Calculated properties

crystal	symmetry	case	theory	remark	result	experimental value
RuTa2Sc	Immm	-	DFT (r2SCAN)	-	volume 17.4 Å³/atom	-
YMg6Ca	P4/mmm	Zn atom occupying a Mg lattice site (site 1 of 2), 1 out of 24	DFT (r2SCAN)	-	substitution energy -0.02 eV	-
Sn3O4	P2_1/c	-	hybrid DFT (HSE06)	-	computed widest gap near the Fermi level 2.485 eV; computed gap between filled and empty levels 2.485 eV	Sn3O4 (P21/c): band gap 2.61 eV (nanostructure, diffuse reflectance)
CrClBr2	C2/m	2D sheet, 1 monolayer	LAK	-	electron affinity 4.77 eV	-
MnCr2V	I4/mmm	Co atom occupying a Mn lattice site, 1 out of 8	DFT (r2SCAN)	doubtful: the cells may be in different spin or electronic states, so their differences needn't come from the stated change	lattice constant a 4.209 Å; lattice constant c 11.81 Å; mean distance from the doped site to its 8 nearest neighbours 2.554 Å; change in volume per atom 13.94 %	-
Zn4CsP2As	P4/mmm	neutral P-site vacancy, 32 atoms/cell	DFT (r2SCAN)	-	mean outward shift of the defect site's first shell of neighbours -0.176 Å; largest shift of a host atom 0.177 Å	-
AuAg6Zn2	C2/m	-	DFT (r2SCAN)	-	lattice constant a 10.40 Å; lattice constant b 2.999 Å; lattice constant c 10.10 Å; density 10.85 g/cm³; mean distance to the nearest neighbour 2.688 Å; β of the conventional cell 108.6 °	-
GaCuSrSi2	I-4m2	neutral C in an interstitial position, 25 atoms/cell	DFT (r2SCAN)	-	largest shift of a host atom 0.556 Å	-